Calculated properties

formula	symmetry	system	method	remark	result	measured
iron monoantimonide	P63/mmc	-	PBE	-	ρ_calc 8.416 g/cm3; average nearest-neighbour interatomic distance 2.570 Å; a 4.021 Å; cell length c 5.006 Å; avg. NN distance at the Fe site (8 neighbors) 2.604 Å	density = 8.05 g/cm³ (hexagonal, X-ray diffraction), a = 4.068, c = 5.14 Å (NiAs type)
WMoN2	Pmm2	+1% uniaxial strain along [100]	revTPSS	-	avg. Fermi velocity v_F 5.296 10⁵ m/s	-
CuInO2	Pna21	-	HSE06	-	theoretical bandgap energy 1.61 eV	-
CsCl-type YZn	-	-	PBE	-	bulk modulus K 57 GPa	bulk modulus = 62 GPa
AlB2N3	Fmm2	-	optB88-vdW	-	formation energy per atom -1.39 eV/atom	-
4H-carborundum	-	under biaxial strain of +3% in the (0001) plane	Vashishta (force field)	-	volume 10.7 Å³ per atom	unstrained SiC (R3m): volume = 10.33 Å³/atom (diffraction)
Ta4CN	P312	-	PBEsol	-	formation energy per atom -0.85 eV/atom	-
Sc2In3AlN6	P2/m	-	SevenNet-l3i5 (machine-learned potential)	without LO-TO splitting	highest optical phonon frequency at Γ 622 cm-1	-